crystal, space group, case, theory, result, lab value
Cu3Li2KAs2, R-3m, -, r²SCAN+rVV10, enthalpy of formation -0.3 eV atom⁻¹, -
IrLaP, I4_1md, -, r²SCAN, enthalpy of formation -1.3 eV atom⁻¹, -
PdTe2 (palladium ditelluride), Pa-3, "wavelength: 250, thickness: 10", "PBEsol, from the optical spectrum", "ωp,intra 2.89 eV", "PdTe2 (P-3m1): plasma energy 4.5 eV (in the basal plane, 10 K, infrared reflectivity)"
Ta15HfO35, Amm2, -, GGA-PBEsol, density 8.81 g/cm^3; D(EF) 0.13 per eV per atom, -
Be2Pt3Sr, P6/mmm, -, r²SCAN, density 12.23 g/cm^3; D(EF) 0.26 per eV per atom, -
Os4Re3N, P-6m2, -, r²SCAN, "r2SCAN square-wire resistivity ρ (w = 8 nm, T = 300 K) 23.1 μΩ-cm", -
suredaite (SnPbS3), -, -, HSE06+D3, enthalpy of formation -0.6 eV atom⁻¹, -
half-Heusler ScPtSb, F-43m, -, HSE06, enthalpy of formation -1.4 eV atom⁻¹, -
Ti2V3Ga3, I4/m, -, r²SCAN, max. atomic moment 1.64 μ_B; magnetisation μ0M 0.00 T; abs((N_↑ − N_↓)/(N_↑ + N_↓)) at EF 0.0 %, -
CsTlI4, I-4, -, HSE06, calculated energy gap 2.4 eV, -
GaB2F7, P1, -, r²SCAN+rVV10, volume per atom 13 Å^3/atom, -
GaAuMg2, Fm-3m, -, r²SCAN, density 7.32 g/cm^3; E_hull (compound itself excluded from the hull) 49 meV per atom; cohesive energy Ec 2.78 eV atom⁻¹; D(EF) 0.31 per eV per atom, -
BaCu2SnSe4 (BCTSe), Ama2, ISPIN = 1, r²SCAN, volume per atom 27 Å^3/atom, "BaCu2SnSe4 (Ama2): volume 26.37 Å³/atom (298 K, diffraction)"
Pt5P2, C2/c, -, r²SCAN, Fermi velocity (RMS average) 4.24 10⁵ m/s, -
BiCd2Ba2Sb3, P-4m2, -, r²SCAN+rVV10, density 6.90 g/cm^3; cohesive energy Ec 3.01 eV atom⁻¹; D(EF) 0.094 per eV per atom, -
Li3SnSb3Te7, R3, -, r²SCAN+rVV10, me* 0.19 m0, -